First-principles data

Within DFT (r2SCAN), Ag2SO2 (Fdd2) is found to have a V/N of 14.8 Å³ per atom.

Experimentally, SnS (Pnma) has a volume of 24.54 Å³/atom (diffraction). Within DFT (r2SCAN), alpha-SnS is found to have a V/N of 25.5 Å³ per atom.